First-principles data

[r²SCAN] Si2GeSn (R3m), +0.8% biaxial strain in the (0001) plane: volume per atom = 24 A^3/atom
[r²SCAN+rVV10] lead gold oxide (Pb5Au2O8) (I4/mmm, No. 139): volume per atom = 16 A^3/atom
[GGA-PBEsol] anatase titanium(IV) oxide (I4_1/amd, No. 141), +1.6% equibiaxial strain in (001): volume per atom = 11 A^3/atom; vs observed: unstrained TiO2 (I41/amd): volume 11.37 Å³/atom (298 K, diffraction)
[r²SCAN] PbZn2HgS4 (I-42m): volume per atom = 24 A^3/atom